Simulation summary

At the DFT (PBEsol) level, monoclinic manganese iron aluminum boride (MnFeAlB₂) (C2/m, #12) shows a calculated density of 5.864 g/cm3, a mean NN distance of 1.996 Å, a lattice parameter a of 5.782 Å, a cell parameter along the b axis of 5.675 Å, a cell parameter along the c axis of 5.687 Å and an angle β between the conventional lattice vectors a and c of 104.6 degrees.
According to HSE06 hybrid DFT, Ba5Se2S2Te (Cm) has a calculated density of 4.723 g/cm3, a mean NN distance of 3.220 Å, a lattice parameter a of 14.79 Å, a cell parameter along the b axis of 6.655 Å, a cell parameter along the c axis of 10.46 Å and an angle β between the conventional lattice vectors a and c of 135.0 degrees.
At the HSE06 hybrid DFT level, Mg4SiGe3P2As6 (P1) shows a calculated density of 3.761 g/cm3, a mean NN distance of 2.400 Å, a lattice parameter a of 6.827 Å, a cell parameter along the b axis of 6.867 Å, a cell parameter along the c axis of 8.333 Å and a mean interatomic distance between silicon and its 4 nearest neighbouring atoms of 2.334 Å.
At the r2SCAN meta-GGA level, tetragonal strontium calcium bismuth oxide (Sr₂Ca₃Bi₂O₂) (P4̄m2, #115) shows a calculated density of 5.236 g/cm3, a mean NN distance of 2.616 Å, a lattice parameter a of 4.937 Å, a cell parameter along the c axis of 9.698 Å, a mean interatomic distance between strontium and its 2 nearest neighbouring atoms of 2.508 Å and a mean interatomic distance between calcium and its 2 nearest neighbouring atoms of 2.416 Å.
According to r2SCAN meta-GGA, tetragonal Ba-Mg-Al-Ga compound Ba₄Mg₄Al₃Ga (I4mm, #107) has a calculated density of 3.448 g/cm3, a mean NN distance of 3.134 Å, a lattice parameter a of 6.866 Å, a cell parameter along the c axis of 16.29 Å, a mean interatomic distance between gallium and its 4 nearest neighbouring atoms of 2.886 Å and a mean interatomic distance between aluminum and its 4 nearest neighbouring atoms of 2.927 Å.
According to HSE06 hybrid DFT, monoclinic barium strontium bismuth sulfide (BaSrBi₄S₁₂) (C2/m, #12) has a calculated density of 4.606 g/cm3, a mean NN distance of 2.643 Å, a lattice parameter a of 15.07 Å, a cell parameter along the b axis of 11.57 Å, a cell parameter along the c axis of 6.667 Å and an angle β between the conventional lattice vectors a and c of 116.3 degrees.
According to r2SCAN meta-GGA, orthorhombic Sc₈C₂BiPb₃ (Amm2, #38) has a calculated density of 6.648 g/cm3, a mean NN distance of 2.484 Å, a lattice parameter a of 6.349 Å, a cell parameter along the b axis of 6.349 Å, a cell parameter along the c axis of 15.05 Å and a mean interatomic distance between lead and its 9 nearest neighbouring atoms of 3.142 Å.
At the HSE06 hybrid DFT level, tetragonal lithium barium bismuth antimonide (Li₄Ba₄Bi₃Sb) (I4mm, #107) shows a calculated density of 5.718 g/cm3, a mean NN distance of 3.129 Å, a lattice parameter a of 7.080 Å, a cell parameter along the c axis of 15.36 Å, a mean interatomic distance between bismuth and its 4 nearest neighbouring atoms of 2.992 Å and a mean interatomic distance between antimony and its 4 nearest neighbouring atoms of 2.941 Å.
According to DFT (PBEsol), Rh3NiPt3 (Cmcm) has a calculated density of 16.39 g/cm3, a mean NN distance of 2.653 Å, a lattice parameter a of 3.804 Å, a cell parameter along the b axis of 26.69 Å, a cell parameter along the c axis of 3.802 Å and a mean interatomic distance between nickel and its 12 nearest neighbouring atoms of 2.686 Å.
At the r²SCAN+D3(BJ) level, monoclinic In₂Se₃S₂ (Cm, #8) shows a calculated density of 4.870 g/cm3, a mean NN distance of 2.542 Å, a lattice parameter a of 12.53 Å, a cell parameter along the b axis of 3.826 Å, a cell parameter along the c axis of 9.081 Å and an angle β between the conventional lattice vectors a and c of 123.8 degrees.
According to r2SCAN meta-GGA, monoclinic hafnium zirconium molybdenum silicide (HfZr₃Mo₄Si₄) (Pm, #6) has a calculated density of 7.832 g/cm3, a mean NN distance of 2.594 Å, a lattice parameter a of 6.973 Å, a cell parameter along the b axis of 3.513 Å, a cell parameter along the c axis of 8.208 Å and an angle β between the conventional lattice vectors a and c of 90.02 degrees.
According to DFT (PBEsol), ZrCoHg (P-62m) has a calculated density of 11.55 g/cm3, a mean NN distance of 2.662 Å, a lattice parameter a of 7.220 Å, a cell parameter along the c axis of 3.350 Å and a mean interatomic distance between mercury and its 12 nearest neighbouring atoms of 2.932 Å.
According to HSE06 hybrid DFT, monoclinic Sr₂Ag₂ZrSe₂S₃ (C2/m, #12) has a calculated density of 5.144 g/cm3, a mean NN distance of 2.669 Å, a lattice parameter a of 13.20 Å, a cell parameter along the b axis of 3.923 Å, a cell parameter along the c axis of 10.53 Å and an angle β between the conventional lattice vectors a and c of 119.2 degrees.
According to r2SCAN meta-GGA, Fe10Co12AlIn (C2/m) has a calculated density of 8.286 g/cm3, a mean NN distance of 2.425 Å, a lattice parameter a of 7.015 Å, a cell parameter along the b axis of 12.15 Å, a cell parameter along the c axis of 7.026 Å and an angle β between the conventional lattice vectors a and c of 109.6 degrees.
According to r²SCAN+D3(BJ), monoclinic InGa₅TeSe₂S₃ (Cm, #8) has a calculated density of 4.685 g/cm3, a mean NN distance of 2.407 Å, a lattice parameter a of 16.42 Å, a cell parameter along the b axis of 3.769 Å, a cell parameter along the c axis of 12.12 Å and an angle β between the conventional lattice vectors a and c of 127.0 degrees.
According to r2SCAN meta-GGA, tetragonal Cu-Sn compound Cu₄Sn (P4/nbm, #125) has a calculated density of 8.446 g/cm3, a mean NN distance of 2.445 Å, a lattice parameter a of 4.856 Å, a cell parameter along the c axis of 6.219 Å and a mean interatomic distance between tin and its 8 nearest neighbouring atoms of 2.714 Å.
According to HSE06 hybrid DFT, rhombohedral strontium zinc mercury oxide (Sr₄Zn₃HgO₈) (R3̄m, #166) has a calculated density of 4.664 g/cm3, a mean NN distance of 1.980 Å, a lattice parameter a of 7.680 Å, a cell parameter along the c axis of 18.30 Å, a mean interatomic distance between zinc and its 2 nearest neighbouring atoms of 1.760 Å and a mean interatomic distance between mercury and its 2 nearest neighbouring atoms of 1.955 Å.
According to r2SCAN meta-GGA, orthorhombic hafnium vanadium nitride (Hf₃VN) (Cmcm, #63) has a calculated density of 12.11 g/cm3, a mean NN distance of 2.355 Å, a lattice parameter a of 3.154 Å, a cell parameter along the b axis of 11.93 Å, a cell parameter along the c axis of 8.746 Å and a mean interatomic distance between vanadium and its 8 nearest neighbouring atoms of 2.861 Å.
According to r2SCAN meta-GGA, tetragonal calcium cobalt nitride (CaCo₂N₂) (I4/mcm, #140) has a calculated density of 4.506 g/cm3, a mean NN distance of 1.960 Å, a lattice parameter a of 5.970 Å, a cell parameter along the c axis of 7.691 Å and a mean interatomic distance between calcium and its 16 nearest neighbouring atoms of 2.983 Å.
In experiments on Zn2CuGaS4 (I-42m), a = 5.363, c = 10.587 Å (299 K, diffraction). According to DFT (PBEsol), stannite-type Zn₂CuGaS₄ has a calculated density of 4.339 g/cm3, a mean NN distance of 2.289 Å, a lattice parameter a of 5.324 Å, a cell parameter along the c axis of 10.59 Å and a mean interatomic distance between zinc and its 4 nearest neighbouring atoms of 2.319 Å.
According to rVV10, As2SO (P-1) has a calculated density of 3.882 g/cm3, a mean NN distance of 1.993 Å, a lattice parameter a of 5.348 Å, a cell parameter along the b axis of 5.410 Å, a cell parameter along the c axis of 6.455 Å and a mean interatomic distance between sulfur and its 2 nearest neighbouring atoms of 2.348 Å.
At the r2SCAN meta-GGA level, orthorhombic BaMgAuSiGe (C222₁, #20) shows a calculated density of 6.750 g/cm3, a mean NN distance of 2.745 Å, a lattice parameter a of 6.419 Å, a cell parameter along the b axis of 11.00 Å, a cell parameter along the c axis of 6.399 Å and a mean interatomic distance between silicon and its 5 nearest neighbouring atoms of 2.622 Å.
According to HSE06 hybrid DFT, monoclinic hafnium titanium nitride (Hf₁₁TiN₁₆) (Pm, #6) has a calculated density of 11.15 g/cm3, a mean NN distance of 2.091 Å, a lattice parameter a of 9.699 Å, a cell parameter along the b axis of 3.219 Å, a cell parameter along the c axis of 10.66 Å and an angle β between the conventional lattice vectors a and c of 90.68 degrees.
At the DFT (PBEsol) level, rhombohedral Y-Rh-Zn-Cd compound YRhZnCd₃ (R3m, #160) shows a calculated density of 8.839 g/cm3, a mean NN distance of 2.805 Å, a lattice parameter a of 5.485 Å, a cell parameter along the c axis of 12.86 Å, a mean interatomic distance between zinc and its 6 nearest neighbouring atoms of 2.665 Å and a mean interatomic distance between cadmium and its 6 nearest neighbouring atoms of 2.717 Å.
At the DFT (PBEsol) level, trigonal Y-Pd-In compound Y₂Pd₆In (P3̄m1, #164) shows a calculated density of 9.376 g/cm3, a mean NN distance of 2.663 Å, a lattice parameter a of 5.654 Å, a cell parameter along the c axis of 5.956 Å and a mean interatomic distance between yttrium and its 15 nearest neighbouring atoms of 3.209 Å.
At the DFT (PBEsol) level, tetragonal Y-Co-In-Ga compound Y₄Co₄InGa (P4/m, #83) shows a calculated density of 6.997 g/cm3, a mean NN distance of 2.550 Å, a lattice parameter a of 6.827 Å, a cell parameter along the c axis of 3.951 Å, a mean interatomic distance between indium and its 4 nearest neighbouring atoms of 2.844 Å and a mean interatomic distance between gallium and its 4 nearest neighbouring atoms of 2.649 Å.
At the r2SCAN meta-GGA level, Al8N4AsP3 (Cm) shows a calculated density of 3.080 g/cm3, a mean NN distance of 2.021 Å, a lattice parameter a of 11.10 Å, a cell parameter along the b axis of 6.877 Å, a cell parameter along the c axis of 8.326 Å and an angle β between the conventional lattice vectors a and c of 131.8 degrees.
At the r²SCAN+D3(BJ) level, trigonal niobium vanadium sulfide (NbV₂S₆) (P3̄1m, #162) shows a calculated density of 3.901 g/cm3, a mean NN distance of 2.389 Å, a lattice parameter a of 5.765 Å, a cell parameter along the c axis of 5.724 Å, a mean interatomic distance between vanadium and its 6 nearest neighbouring atoms of 2.383 Å and a mean interatomic distance between niobium and its 6 nearest neighbouring atoms of 2.438 Å.
According to r2SCAN meta-GGA, cubic chromium copper telluride (Cr₄CuTe₈) (F4̄3m, #216) has a calculated density of 6.282 g/cm3, a mean NN distance of 2.634 Å, a lattice parameter a of 11.10 Å and a mean interatomic distance between chromium and its 6 nearest neighbouring atoms of 2.724 Å.
According to DFT (PBEsol), monoclinic In₃Al₆BC₂ (C2/m, #12) has a calculated density of 4.509 g/cm3, a mean NN distance of 2.248 Å, a lattice parameter a of 5.592 Å, a cell parameter along the b axis of 9.663 Å, a cell parameter along the c axis of 7.625 Å and an angle β between the conventional lattice vectors a and c of 104.7 degrees.
At the r2SCAN meta-GGA level, ZrTi4Pt (Cmmm) shows a calculated density of 7.543 g/cm3, a mean NN distance of 2.773 Å, a lattice parameter a of 4.400 Å, a cell parameter along the b axis of 14.02 Å, a cell parameter along the c axis of 3.410 Å and a mean interatomic distance between titanium and its 14 nearest neighbouring atoms of 3.015 Å.
According to HSE06 hybrid DFT, cubic yttrium aluminum nitride (Y₃AlN₄) (Pm3̄m, #221) has a calculated density of 5.441 g/cm3, a mean NN distance of 2.372 Å, a lattice parameter a of 4.743 Å, a mean interatomic distance between yttrium and its 6 nearest neighbouring atoms of 2.372 Å and a mean interatomic distance between aluminum and its 6 nearest neighbouring atoms of 2.372 Å.